Calculations on MgZnSi (Pmmn) (2 + 2 superlattice) with PBEsol yield an average volume per atom of 18.7 Å3/atom.
Calculations on LiTlBr2Cl2 (P21/m, No. 11) ((2,2) superlattice) with PET-OMat-S+D3(BJ) (machine-learned potential) yield an average volume per atom of 26.1 Å3/atom.
Calculations on HgAsP (I212121, No. 24) with PET-OMAD-S (machine-learned potential) yield an average volume per atom of 23.5 Å3/atom.
With LDA, we obtain for Bi4TeSeS (R-3m, No. 166) ((2,2) superlattice) an average volume per atom of 29.7 Å3/atom.
Calculations on Rb2HfF4Br2 (C2/m, No. 12) with HSE06 yield an average volume per atom of 26.3 Å3/atom.
With BLYP, we obtain for MoWAl10 (P312, No. 149) ((1,1) superlattice) an average volume per atom of 16.0 Å3/atom.
Calculations on Mg2Pt2AlGa (P-3m1) (2 + 2 superlattice) with BEEF-vdW yield an average volume per atom of 16.6 Å3/atom.
Experiment gives BaAg2 (Imma) a volume of 27.99 Å³/atom (293 K, diffraction). With PBEsol+D3(BJ), we obtain for BaAg2 (P6/mmm, No. 191) an average volume per atom of 26.5 Å3/atom.